Simulation summary

O1-nickel dioxide (space group P-3m1), two-dimensional crystal, 1 layer by vdW-DF → calculated bandgap energy 1.22 eV
gallium phosphide by MACE-MPA-0 (machine-learned potential) → bulk modulus B 80 GPa; vs experimental value: bulk modulus 88.7 GPa